DFT results

compound & space group & system & functional & remark & atomic volume [A^3/atom] & measured \\
\hline
rutile TiO2 & P4_2/mnm & +1.2% (110) biaxial strain & PET-OMat-S (machine-learned potential) & - & 11 & unstrained TiO2 (P42/mnm): volume = 10.40 Å³/atom (diffraction) \\
tetrataenite (NiFe) & - & - & PET-OMat-S (machine-learned potential) & - & 11 & volume = 11.49 Å³/atom (diffraction) \\
TiAs & P6_3/mmc & uniaxial strain ∥ [1-100]: -1.5% & PET-MAD-S 1.6 (machine-learned potential) & - & 17 & - \\
Na2MnCl4 & Pbam & - & DFT-PBE & - & 23 & volume = 22.66 Å³/atom (diffraction) \\
CdHgSSe & R3m & - & DFT-PBE & - & 28 & - \\
Cu15Al4 & P4/mmm & -1% (001) biaxial strain & PET-MAD-S 1.6 (machine-learned potential) & - & 12 & - \\
RuO2 & Pa-3 & - & DFT (LDA) & - & 9 & RuO2 (P42/mnm): volume = 10.45 Å³/atom (diffraction) \\
chalcopyrite MgSiN2 & - & - & DFT-PBE & - & 11 & - \\
LiHSbNbO6 & R3 & - & DFT-PBE & - & 10 & - \\
GeSi3C3Sn & P3m1 & -1% uniaxial strain along [1-100] & GFN1-xTB (tight binding) & - & 14 & - \\
Ag2Cu3Al3 & C2/m & external pressure of 6 GPa & DFT-PBEsol & - & 14 & - \\
MnFeCo3Ni3 & P4mm & uniaxial strain ∥ [001]: +4.5% & DFT-PBEsol & - & 11 & - \\
Zn5S4Se & I-4m2 & -2.4% biaxial strain in the (001) plane & DFT-PBEsol & - & 19 & - \\
LiGaMo2O8 & P-1 & - & PET-MAD-S 1.6 (machine-learned potential) & - & 13 & volume = 12.93 Å³/atom (293 K, diffraction) \\
ordered Ta2.5Nb2.5Si3 & I-4 & - & DFT-PBE & - & 16 & - \\
ordered In0.75Ga0.25N & Pm & uniaxial strain ∥ [010]: +1% & MACE-MPA-0 (machine-learned potential) & - & 15 & - \\
In2Ga3Al3N8 & Pm & -3% (001) biaxial strain & DFT-PBEsol & - & 11 & - \\
InGaO3 II & - & -2% (0001) biaxial strain & PET-OMAD-S (machine-learned potential) & - & 11 & unstrained InGaO3 (P63/mmc): volume = 11.42 Å³/atom (diffraction) \\
CdMn3Te4 & P-3m1 & uniaxial strain ∥ [11-20]: +1% & SevenNet-0 (machine-learned potential) & not the ground state & 25 & - \\
diamond cubic Si & - & - & DFT-PBEsol & - & 20 & volume = 20.02 Å³/atom (300 K, diffraction) \\
BaSrV2O6 & P6_3/mmc & - & PBE+U & - & 13 & - \\
Al3PAs2 & C222_1 & - & GFN1-xTB (tight binding) & - & 22 & - \\
CSi2 & P3m1 & - & DFT-PBE & - & 13 & - \\
KI & Fm-3m & - & r2SCAN+D3(BJ) & - & 43 & volume = 44.09 Å³/atom (diffraction) \\
TlAlSSe & R3m & +2.25% (0001) biaxial strain & PET-OMat-S (machine-learned potential) & - & 24 & - \\
Si4Ge3C & P-43m & - & DFT-PBE & - & 18 & - \\
delta-WN & P-6m2 & - & r2SCAN+rVV10 & - & 10 & volume = 10.23 Å³/atom (diffraction) \\
WMoSi2C4 & P3m1 & -0.5% (0001) biaxial strain & DFT-PBEsol & - & 11 & - \\
anatase-type ZrO2 & - & +1% (001) biaxial strain & SevenNet-0 (machine-learned potential) & - & 15 & unstrained ZrO2 (P21/c): volume = 11.70 Å³/atom (diffraction) \\
GdPtGe3 & Cmmm & - & PBE+U & - & 20 & - \\
CoNiGeSi & Pmn2_1 & - & SevenNet-0 (machine-learned potential) & - & 13 & - \\
ScP2S4Cl & P4/mmm & - & DFT (r2SCAN) & - & 22 & - \\